{"formula": "monoclinic AgMg5CaSr", "sg": "Pm", "xc": "PET-OMat-S (machine-learned potential)", "cell volume per atom [A^3/atom]": 27.2}
{"formula": "tetragonal Ag8Pd", "sg": "I4/mmm", "xc": "GGA-PBEsol", "cell volume per atom [A^3/atom]": 16.4}
{"formula": "tetragonal Ga3CuNd", "sg": "I4mm", "xc": "r²SCAN", "cell volume per atom [A^3/atom]": 18.4, "measured": "volume = 18.39 Å³/atom (293 K, diffraction)"}
{"formula": "Fe3Ni", "sg": "R-3m", "xc": "r²SCAN", "cell volume per atom [A^3/atom]": 11.5}
{"formula": "monoclinic Mo3TaSe6Te2", "sg": "Cm", "xc": "rVV10", "cell volume per atom [A^3/atom]": 23.0}
{"formula": "orthorhombic AgZnCsS2", "sg": "Cmme", "xc": "HSE", "cell volume per atom [A^3/atom]": 27.4}
{"formula": "tetragonal BiIn6Ag", "sg": "P4/mmm", "xc": "r²SCAN", "cell volume per atom [A^3/atom]": 25.9}
{"formula": "hexagonal BiSeBr", "sg": "P63mc", "xc": "r²SCAN+D3(BJ)", "cell volume per atom [A^3/atom]": 31.7}
{"formula": "BaCaP2", "sg": "P-6m2", "xc": "BEEF-vdW", "cell volume per atom [A^3/atom]": 29.4}
{"formula": "rhombohedral VZrHfSe6", "sg": "R3", "xc": "LDA", "cell volume per atom [A^3/atom]": 21.5}
{"formula": "hexagonal AlZrHf", "sg": "P63/mmc", "xc": "PET-OMAD-S (machine-learned potential)", "cell volume per atom [A^3/atom]": 19.7}
{"formula": "CsK3Ag4F12", "sg": "P422", "xc": "GGA-PBEsol", "cell volume per atom [A^3/atom]": 16.3}
{"formula": "orthorhombic AlGa3BAs5", "sg": "Imm2", "xc": "r²SCAN+D3(BJ)", "cell volume per atom [A^3/atom]": 20.6}
{"formula": "monoclinic SnPbSTe", "sg": "P21/m", "xc": "GGA-PBEsol", "cell volume per atom [A^3/atom]": 28.2}
{"formula": "Hg3Mg6SeS5Te3", "sg": "P31m", "xc": "PET-OMat-S (machine-learned potential)", "cell volume per atom [A^3/atom]": 27.9}
{"formula": "MoCo2Cu", "sg": "I4/mmm", "xc": "HSE", "cell volume per atom [A^3/atom]": 11.5}
{"formula": "tetragonal Pt3YAs", "sg": "I4mm", "xc": "GGA-PBEsol", "cell volume per atom [A^3/atom]": 17.9}
{"formula": "AuSnSb", "sg": "Pbca", "xc": "GGA-PBEsol", "cell volume per atom [A^3/atom]": 24.7}
{"formula": "tetragonal Ag4Au4Pd", "sg": "I4/mmm", "xc": "EAM (force field)", "cell volume per atom [A^3/atom]": 16.6}
{"formula": "tetragonal PtRh2Ir", "sg": "P4/mmm", "xc": "r²SCAN+SOC", "cell volume per atom [A^3/atom]": 14.2}
{"formula": "V", "sg": "Fd-3m", "xc": "PET-MAD-S 1.6 (machine-learned potential)", "cell volume per atom [A^3/atom]": 13.8, "measured": "V (Im-3m): volume = 13.86 Å³/atom (diffraction)"}
{"formula": "HfZrTa2Si2", "sg": "I4mm", "xc": "BEEF-vdW", "cell volume per atom [A^3/atom]": 18.1}
{"formula": "monoclinic CuRbO2", "sg": "C2/c", "xc": "MACE-MPA-0 (machine-learned potential)", "cell volume per atom [A^3/atom]": 20.5, "measured": "CuRbO2 (Cmcm): volume = 19.50 Å³/atom (diffraction)"}
{"formula": "monoclinic IrMgP", "sg": "P21/c", "xc": "PET-MAD-S 1.6 (machine-learned potential)", "cell volume per atom [A^3/atom]": 15.3}
{"formula": "hexagonal Na6AsBi", "sg": "P-6m2", "xc": "PET-MAD-S 1.6 (machine-learned potential)", "cell volume per atom [A^3/atom]": 27.7}
{"formula": "orthorhombic AlFe", "sg": "Imma", "xc": "r²SCAN", "cell volume per atom [A^3/atom]": 12.7, "measured": "AlFe (Pm-3m): volume = 12.32 Å³/atom (diffraction)"}
{"formula": "orthorhombic SnMnSb2O8", "sg": "Cmmm", "xc": "PET-OMat-S (machine-learned potential)", "remark": "not the ground state", "cell volume per atom [A^3/atom]": 12.4}
{"formula": "monoclinic SiSn", "sg": "C2", "xc": "r²SCAN", "cell volume per atom [A^3/atom]": 26.7}
{"formula": "Fe6AlGa2B6", "sg": "C2/m", "xc": "r²SCAN", "cell volume per atom [A^3/atom]": 9.1}
{"formula": "Ti3Cu2AgAl9", "sg": "R3", "xc": "MACE-MPA-0 (machine-learned potential)", "cell volume per atom [A^3/atom]": 17.0}
{"formula": "orthorhombic SnCuScS3", "sg": "Cmc21", "xc": "GGA-PBEsol", "cell volume per atom [A^3/atom]": 19.2}
{"formula": "TiIrCoSi", "sg": "F-43m", "xc": "SevenNet-0 (machine-learned potential)", "remark": "not the ground state", "cell volume per atom [A^3/atom]": 13.0}